S (Pm-3m), +1.5% uniaxial strain along [111] by vdW-DF-C09 (remark: doubtful: the k-mesh, or the interpolation on it, may be too coarse) -> volume 16.9 Å³ per atom [observed: unstrained S (Fddd): volume = 25.76 Å³/atom (298 K, diffraction)]
cubic SrTiO3 (Pm-3m) by optB88-vdW -> electron band mass 0.58 mₑ [observed: electron mass = 1.8 mₑ (roughly, a density-of-states mass, at light doping, below 9 K, from the electronic specific heat, on Nb-doped single crystals)]